Calculations on Mn4Fe3Al intermetallic in #69 (double counting: fixed, bands: r2scan, kelvin: 600) with r²SCAN+DMFT at 600 K with a fixed double counting yield a resistivity's change with a tenth of the assumed scattering rate of 8 %, a paramagnet's power factor at 600 K by DMFT of 0.0 μW/(cm K²) and a paramagnet's electronic thermal conductivity at 600 K by DMFT of 15.5 W/(m K).

With DFT-r2SCAN, we obtain for Mg4HgS5 in Cmc21 a bulk modulus of 59 GPa.

With DFT-r2SCAN, we obtain for CaIn5O8 in F-43m a phonon-limited resistivity at 300 K along the best direction in r2SCAN, with any correction for spin-orbit coupling of 162.44 μΩ cm.

With DFT-r2SCAN, we obtain for lutetium zirconium oxide (Lu2ZrO5) in #12 a bulk modulus of 163 GPa.

Calculations on Heusler Cu2ZrAl in Fm-3m with r²SCAN, from the optical spectrum yield a plasma energy of the free electrons of 5.47 eV.

Calculations on potassium zinc oxide (K2Zn2O3) in #14 with DFT-HSE06 yield a calculated band gap of 3.15 eV.

With Boltzmann equation in r²SCAN, with Si's mass set to 65.4, we obtain for wurtzite-derived zinc silicon nitride (temperature: 300, grain: 20, mass of: Si, mass: 65.4) a mean lattice thermal conductivity in grains of 20 nm at 300 K by the Boltzmann equation in r2SCAN, with one element's mass changed of 5.81 W/(m K).

With r²SCAN with independent particles and G0W0's gap, at 589 nm, we obtain for Na5AsSe4Br2 in #38 (gap: G0W0, wavelength: 589, thickness: 500) a refractive index at 589 nm, if that lies below the direct gap of 1.96 and a birefringence at 589 nm, if that lies below the direct gap of 0.060.

Calculations on Ruddlesden-Popper strontium orthotitanate in #139 with an optimally tuned hybrid with spin-orbit coupling yield a calculated band gap of 4.04 eV. Measurements on it find a band gap of 3.52 eV (powder, 295 K, diffuse reflectance).

With DFT-r2SCAN, we obtain for thulium platinum antimonide (TmPt7Sb2) in #139 (remark: 4f moments left out) a net moment of 0.00 μB per atom.

With DFT-r2SCAN, we obtain for YScMg6 intermetallic in #123 an energy of formation of -0.06 eV per atom.

With DFT-HSE06, we obtain for dysprosium oxide in #206 (remark: 4f levels left out) a calculated band gap of 5.52 eV. Experimentally, it has a band gap of 4.9 eV (optical edge).

Calculations on cesium mercury bromide (CsHg2Br5) in #11 with r²SCAN+rVV10 yield a volume of 33.7 Å³ per atom. When it is measured, the volume is 35.19 Å³/atom (diffraction).

Calculations on inverse trirutile Cr2WO6 in P42/mnm with r²SCAN+U (remark: without LO-TO splitting) yield a top optical phonon of 861 cm⁻¹.

Calculations on Cu11V6O26 in P-1 with r²SCAN+U with the gap of HSE06, with independent particles yield a film's extinction coefficient k at 365 nm of 0.13 and a film's refractive index n at 365 nm of 2.62.

Calculations on ZrGeSi in C2/c with DFT-r2SCAN yield a phonon-limited resistivity at 300 K along the best direction in r2SCAN of 13.65 μΩ cm, a ratio of the highest to the lowest resistivity by direction in r2SCAN of 1.23, a phonon-limited resistivity at 77 K by Ziman's formula in r2SCAN of 1.90 μΩ cm, a rise of the phonon-limited resistivity with temperature at 300 K in r2SCAN of 0.377 % per K, a Drude lifetime of the electrons at 300 K in r2SCAN of 10.4 fs and a plasma energy in r2SCAN of 5.52 eV.

With DFT-r2SCAN, we obtain for Ag2InBS4 in #82 a volume of 20.2 Å³ per atom.

With r²SCAN+rVV10, we obtain for potassium lead oxide (K2Pb2O3) in #199 an energy of formation of -1.45 eV per atom.

Calculations on bismuth cobalt oxide (Bi6CoO12) in #2 with DFT-r2SCAN yield a net moment of 0.00 μB per atom.

With r²SCAN, harmonic, we obtain for RhZn in Pm-3m a lowest optical phonon at Γ (negative if imaginary) by r2SCAN of 228 cm⁻¹, a highest phonon at Γ without the LO shift by r2SCAN of 228 cm⁻¹, a lowest phonon among the waves that double the cell (negative if imaginary) by r2SCAN of 65 cm⁻¹, a most imaginary phonon (negative, or 0 if there is none) by r2SCAN of 0 cm⁻¹, a top of the phonon spectrum by r2SCAN of 256 cm⁻¹ and a mean phonon frequency by r2SCAN of 169 cm⁻¹.

With r²SCAN+rVV10, we obtain for a (100)-oriented surface of mercury beryllium telluride (Hg2BeTe3) in #36 an ionization potential of 5.23 eV.

With DFT-r2SCAN, we obtain for calcium scandium oxide (Ca2ScO3) in #71 a net moment of 0.00 μB per atom.

Calculations on spinel cadmium indium sulfide with r²SCAN+rVV10 yield a lattice thermal conductivity along a at 300 K by the Boltzmann equation in r2SCAN of 6.18 W/(m K), a lattice thermal conductivity along b at 300 K by the Boltzmann equation in r2SCAN of 6.18 W/(m K), a lattice thermal conductivity along c at 300 K by the Boltzmann equation in r2SCAN of 6.18 W/(m K), a free path beyond which half of the heat is carried at 300 K by the Boltzmann equation in r2SCAN of 160.4 nm, a mean lattice thermal conductivity with one isotope of each element at 300 K by the Boltzmann equation in r2SCAN of 6.20 W/(m K) and a share of the heat-carrying phonons' scattering that is by four-phonon collisions at 300 K by the Boltzmann equation in r2SCAN of 9.1 %.

With DFT-HSE06, we obtain for Gd(CN2)Cl in #11 a calculated band gap of 4.62 eV.

With DFT-r2SCAN, we obtain for a (210)-oriented surface of potassium lithium gallium fluoride (K2LiGaF6) in #225 a surface energy of 0.56 J/m².

Calculations on pyrochlore La2Hf2O7 in Fd-3m (temperature: 300, grain: 20, mass of: La, mass: 45.0) with Boltzmann equation in the hybrid HSE06, with La's mass set to 45 yield a mean lattice thermal conductivity at 300 K by the Boltzmann equation in HSE06, with one element's mass changed of 3.04 W/(m K), a lattice thermal conductivity in its best direction at 300 K by the Boltzmann equation in HSE06, with one element's mass changed of 3.04 W/(m K), a lattice thermal conductivity in its worst direction at 300 K by the Boltzmann equation in HSE06, with one element's mass changed of 3.04 W/(m K), a ratio of the best direction's lattice thermal conductivity to the worst's at 300 K by the Boltzmann equation in HSE06, with one element's mass changed of 1.00, a mean lattice thermal conductivity with one isotope of each element at 300 K by the Boltzmann equation in HSE06, with one element's mass changed of 3.04 W/(m K) and a mean width of the phonons, as a share of their frequency, at 300 K by the Boltzmann equation in HSE06, with one element's mass changed of 5.22 %.

With DFT-r2SCAN, we obtain for PaZrTc2 intermetallic in #11 an energy of formation of -0.26 eV per atom.

With r²SCAN+U, we obtain for Ni2Ge3O8 in #12 a density of 5.79 g/cm³ and an energy above competing phases of 78 meV/atom.

With DFT-r2SCAN, we obtain for the (100) surface of AgSbTe in C2/m a surface energy of 0.13 J/m².

With DFT-r2SCAN, we obtain for TiSnSb in Fddd a ratio of the second-greatest to the greatest of the three principal plasma energies of 1, a share of sunlight that a flat surface absorbs of 43 %, a transmittance of daylight through a film 10 nm thick of 19 %, a plasmonic quality −ε1/ε2 at 633 nm of 0.00, a reflectance at 633 nm of 53 % and a contrast of the reflectance between polarisations at 633 nm of 9 points.

Calculations on cubic spinel zinc gallate (temperature: 300) with DFT-HSE06 yield a lattice thermal conductivity in its best direction at 300 K by the Boltzmann equation in HSE06 of 23.32 W/(m K), a mean lattice thermal conductivity with one isotope of each element at 300 K by the Boltzmann equation in HSE06 of 23.68 W/(m K), a share of the heat-carrying phonons' scattering that is by four-phonon collisions at 300 K by the Boltzmann equation in HSE06 of 4.2 %, a free path beyond which half of the heat is carried at 300 K by the Boltzmann equation in HSE06 of 182.2 nm, a lattice thermal conductivity along a at 300 K by the Boltzmann equation in HSE06 of 23.32 W/(m K) and a lattice thermal conductivity along b at 300 K by the Boltzmann equation in HSE06 of 23.32 W/(m K). In experiments on it, the thermal conductivity is 19.46 W/(m K) (polycrystal, 295 K).

Calculations on copper cobalt manganese sulfide (CuCoMn4S8) in #216 with DFT-r2SCAN yield a net moment of 0.86 μB per atom.